Crystal; Symmetry; System; Functional; Remark; Result; expt.
tetragonal tungsten digermanide (WGe2); #139; at 1.5 GPa; DFT (PBEsol); -; "N(E) within ~0.2 eV of EF 0.279 states/eV per atom; average Fermi velocity 4.658 10⁵ m/s"; -
Zr3Ge3N8; R-3m; -; PET-OMAD-S (machine-learned potential); -; average volume per atom 11.8 Å³/atom; -
SnAs2S2Te2; I-4m2; on the lattice of SnIn2S2Te2; DFT (PBE); -; N(E) within ~0.2 eV of EF 0.678 states/eV per atom; -
orthorhombic HZO (HfZrO4); #31; at 20 GPa; DFT (r2SCAN); -; "length of lattice vector a 3.178 angstrom; cell length b 9.450 angstrom; c lattice constant 4.611 angstrom; density ρ 8.003 g cm⁻³; avg. NN distance rNN 2.032 angstrom; average distance from the Zr site to its 6 nearest neighbors 2.055 angstrom"; -
orthorhombic PAsO4; #62; -2.4% biaxial strain parallel to (001); PBE+D3(BJ); -; "length of lattice vector a 8.175 angstrom; cell length b 4.941 angstrom; c lattice constant 7.568 angstrom; density ρ 3.692 g cm⁻³; avg. NN distance rNN 1.592 angstrom; shortest bond length from As to its first coordination sphere 1.833 angstrom"; PAsO4 (Pnma): a = 8.431, b = 5.023, c = 7.204 Å (diffraction, on the paper's own axes)
tetragonal MgScSe2I; #119; at 4.5 GPa; DFT (PBEsol); without LO-TO splitting; maximum zone-center phonon frequency (no LO-TO splitting) 333 cm-1; -
trigonal K4SbTaO6; #143; -; DFT (PBE); doubtful; hole conductivity effective mass (directional harmonic mean) 6.712 m_0; -
rhombohedral PbTiBr6; #146; -; PBE+D3(BJ); doubtful; average electron effective mass 4.59 m_0; -
cubic GaNi2Al; #225; -; PET-OMat-S (machine-learned potential); -; lowest zone-centre optic mode frequency (negative when imaginary) 151.5 cm-1; -
tetragonal Sr2VNbO6; #123; -0.75% biaxial strain parallel to (001); DFT (PBE); -; "length of lattice vector a 5.587 angstrom; c lattice constant 4.001 angstrom; density ρ 5.519 g cm⁻³; avg. NN distance rNN 2.144 angstrom; shortest bond length from V to its first coordination sphere 1.975 angstrom; distance from V to its farthest first-shell neighbor 2.001 angstrom"; -
NiAs-type SnCu; #194; under uniaxial strain of +1% in the [0001] direction; DFT (LDA); -; lowest zone-centre optic mode frequency (negative when imaginary) 124.5 cm-1; -
ThMn2; P63/mmc; spins ferromagnetic; AM05; -; net magnetic moment μ 0.94 μB per atom; -
MgZn3Te4; I-42m; -; PBE+D3; -; computed band gap 1.49 eV; MgZn3Te4 (alloy, F-43m): band gap = 2.4 eV (UV-vis-NIR transmittance)
monoclinic sodium iridate (Na2IrO3); #12; -; DFT (r2SCAN); doubtful: it includes the strain energy of another functional's geometry; formation energy -1.40 eV per atom; -
SnGeSi2O8; Imm2; -; DFT (PBE); -; hole conductivity effective mass (directional harmonic mean) 1.452 m_0; -
alpha-beryllium oxide; -; +0.8% biaxial strain parallel to (10-10); Tersoff (force field); -; lowest zone-centre optic mode frequency (negative when imaginary) 396.4 cm-1; -
ZrO2; P42/nmc; -; revPBE; -; computed minimum direct band gap 4.207 eV; ZrO2 (tetragonal, P42/nmc): smallest direct gap = 5.87 eV (film, nanostructure, 5 nm layers in Al2O3 nanolaminate, Al2O3 absorption subtracted, optical transmission and reflection)
rhombohedral In2PSb; #160; under uniaxial strain of -1.2% in the [1-100] direction; DFT (PBE); -; average transverse strain 0.334 %; -
As2SeS2; -; sheet, -1% biaxial strain in its plane; hybrid DFT (HSE06); -; VBM depth below vacuum 6.29 eV; -
monoclinic LaAsP2; #12; -1.5% biaxial strain parallel to (010); DFT (r2SCAN); -; "N(E) within ~0.2 eV of EF 0.382 states/eV per atom; strain energy per atom 3.979 meV/atom; avg. in-plane stress (+ = tension) -2.050 GPa"; -
trigonal TiVC; #156; -; DFT (PBE); -; formation energy -0.55 eV per atom; -
Ga3AlO6; Cm; at 8 GPa; HSE06@PBE; -; computed band gap 4.60 eV; Al0.5Ga1.5O3 (alloy, monoclinic beta, C2/m): band gap = 5.15 eV (film, XPS energy loss onset)
cubic PZT 50/50 (Pb2ZrTiO6); #225; -; SevenNet-l3i5 (machine-learned potential); -; average volume per atom 13.6 Å³/atom; -
monoclinic In3GaSbAs3; #6; -; WC; -; average volume per atom 28.2 Å³/atom; -
monoclinic GeSiO4; #9; -; revPBE; doubtful; hole conductivity effective mass (directional harmonic mean) 3.464 m_0; -
trigonal Nb5Mn5Si6; #157; -; MACE-MPA-0 (machine-learned potential); -; formation energy -0.44 eV per atom; -
rhombohedral In5N2As3; #160; uniaxial ε_[0001] = +1.6%, ε⊥ = 0; DFT (PBEsol); -; "N(E) within ~0.2 eV of EF 0.164 states/eV per atom; strain energy per atom 2.525 meV/atom; axial stress under uniaxial loading (tensile positive) 2.126 GPa"; -
rhombohedral Fe2Co4TlGa; #166; -; DFT (PBE); -; average volume per atom 12.8 Å³/atom; -
monoclinic InGaPSb; #6; +1.5% biaxial strain parallel to (001); SevenNet-0 (machine-learned potential); -; average volume per atom 28.6 Å³/atom; -
rhombohedral PbHgSeTe; #160; -; DFT (PBEsol); -; formation energy -0.23 eV per atom; -
Ba2PbZr3O9; P4/mmm; at 2.5 GPa; DFT (PBEsol); doubtful; hole conductivity effective mass (directional harmonic mean) 1.627 m_0; -
alpha-quartz GeO2; P3121; -; GW (G0W0@PBE); -; computed band gap 5.97 eV; band gap = 6.6 eV (hexagonal, quartz type)